First-principles data

With MACE-MPA-0 (machine-learned potential), we obtain for an ordered Ga0.5Al0.5N(010) slab in Pmc21, no. 26 (11.0 Å film) a surface energy of 1.56 J/m².

With PBEsol, we obtain for ScInF6 in R-3 a static dielectric constant of 6.7.

Calculations on a slab cut parallel to the (110) plane of indium monobismuthide (about 10 Å thick, with As for the outermost Bi) with LDA (VWN) yield a calculated band gap of 0.15 eV.

Calculations on an ordered Sc0.75Al0.25N(010) slab in C2/m, no. 12 (6.2 Å film) with r2SCAN (remark: doubtful: the cells may differ in a second way, such as a distortion that only some of them made, so their differences needn't come from the stated change) yield a calculated band gap of 1.42 eV.

Calculations on a Sn-for-Al substitution in ScLaBiAlO6 in R3, no. 146 (1 in 4) with LDA yield a lattice constant a of 5.550 Å, a lattice constant c of 13.48 Å, a mean distance from the doped site to its 6 nearest neighbours of 2.045 Å and a change in volume per atom of 2.174 %.

Calculations on the (110) surface of GdLi in Pm-3m (5.2 Å film) with r²SCAN+D4 yield a surface energy of 0.73 J/m².

With MACE-MPA-0 (machine-learned potential), we obtain for FeCoB2 in I-4m2, no. 119 a shear modulus (Hill average) of 144.2 GPa, a Young's modulus (Hill average) of 360.7 GPa, an elastic constant C11 of 337.3 GPa, an elastic constant C12 of 205.4 GPa, an elastic constant C13 of 163.7 GPa and an elastic constant C33 of 439.5 GPa.

Experiment gives Co (Fm-3m) a mean surface energy of 2.282 J/m² (high temperature, near melting point). Calculations on a cobalt metal(001) slab in Fm-3m, no. 225 (20.8 Å film) with WC (remark: doubtful: it includes the strain energy of another functional's geometry) yield a surface energy of 2.90 J/m².

When InGaO3 (β-Ga2O3 type, C2/m) is measured, the band gap is 3.3 eV (approximate). With B3LYP, we obtain for InGaO3 in Cm, no. 8 a calculated band gap of 3.40 eV.

With PBEsol, we obtain for CaMg3F8 in Pm-3m, no. 221 a highest zone-centre vibration of the computed cell of 475.2 cm⁻¹.

Calculations on the (010) surface of ScIn2AlN4 in Cm (6.8 Å film) with r2SCAN yield a surface energy of 1.59 J/m².

With PBE0@PBE, we obtain for a BAlN2(100) slab in Pmn21, no. 31 (7.1 Å film) a calculated smallest direct gap of 4.834 eV.

Calculations on BaSrCa2Ti4O12 in I4/mmm, no. 139 with r2SCAN yield a formation energy of -3.40 eV per atom.

With PW91, we obtain for a Si-for-P substitution in β-BaZrP2O8 (1 in 6) (remark: doubtful: it includes the strain energy of another functional's geometry) a substitution energy of 1.40 eV.

With r2SCAN, we obtain for an ordered Mg0.5Zn0.5Se(11-20) slab in R3m, no. 160 (16.6 Å film) a surface energy of 0.46 J/m².

Calculations on Ga2GeSiO7 in Cm, no. 8 with r2SCAN yield a mean electron effective mass of 0.35 electron masses.

Calculations on a neutral As self-interstitial in InGa4AlAs6 in P3m1, no. 156 (36-atom cell, from the pure elements) with RPBE (remark: doubtful: it includes the strain energy of another functional's geometry) yield a formation energy of 3.00 eV.

Calculations on a neutral Cl vacancy in PbFCl in Pmmn (under -2% of biaxial strain in the (100) plane, 24-atom cell) with PBEsol yield a mean outward shift of the defect site's first shell of neighbours of -0.013 Å and a largest shift of a host atom of 0.046 Å.

Calculations on ordered MoS0.75Se1.25 in Pm, no. 6 with PBE+D3(BJ) yield a lattice constant a of 5.582 Å, a lattice constant b of 3.226 Å, a lattice constant c of 12.55 Å and a β of the conventional cell of 90.45 °.

In experiments on bulk ThOSe (P4/nmm), the band gap is 1.65 eV (single crystal, single-crystal optical absorption). With r²SCAN+rVV10, we obtain for a thorium oxide selenide(100) slab in P4/nmm, no. 129 (8.0 Å film) a calculated band gap of 2.15 eV.

With PBE, we obtain for WGeSi in I4mm, no. 107 a volume of 14.5 Å³ per atom.

With HSEsol, we obtain for the (100) surface of TiWO5 in Pmn21 (3.8 Å film) an electron affinity of 3.86 eV.

With PBE, we obtain for a neutral Ge vacancy (site 6 of 11) in Ge11Si in P3m1 (48-atom cell) (remark: doubtful: the moment doesn't fit the electron count, so bands are partly filled on this k-mesh) a net spin moment of the cell of 0.666 μB and a largest spin moment on one atom of 0.053 μB.

With Stillinger-Weber (force field), we obtain for ordered CdSe0.5S0.5 in P-4m2, no. 115 an energy of mixing from CdS and CdSe in the F-43m structure of 5.056 meV/atom.

Calculations on a magnesium germanium nitride(11-20) slab in P3m1, no. 156 (8.0 Å film) with PBE+D3 yield an ionization potential of 4.70 eV.

With rev-vdW-DF2, we obtain for a nanosheet of ordered GeS0.5Se0.5 in P21/m, no. 11 (2 layers) an electron affinity of 3.67 eV.

Calculations on the (001) surface of Nb2W in Fmmm (13.7 Å film) with PBEsol yield a density of states within about 0.2 eV of the Fermi level of 0.917 states/eV per atom.

Calculations on ordered Cd0.8Zn0.2Te in Imm2, no. 44 with bond-order (force field) yield a volume of 32.6 Å³ per atom.

With PBE, we obtain for ordered W0.5Mo0.5N in P3m1, no. 156 a density of states within about 0.4 eV of the Fermi level of 0.365 states/eV per atom.

Calculations on an ordered HgSe0.5Te0.5(11-20) slab in P3m1, no. 156 (4.5 Å film) with PBE+D3(BJ) yield an electron affinity of 3.38 eV.

With PBEsol, we obtain for a Zn-for-Al substitution (site 4 of 4) in ordered AlP0.75Sb0.25 in R3m, no. 160 (1 in 16) (remark: doubtful) a substitution energy of 0.50 eV.

With PBE, we obtain for Sn4CuAu3 in P-3m1, no. 164 a volume of 22.6 Å³ per atom.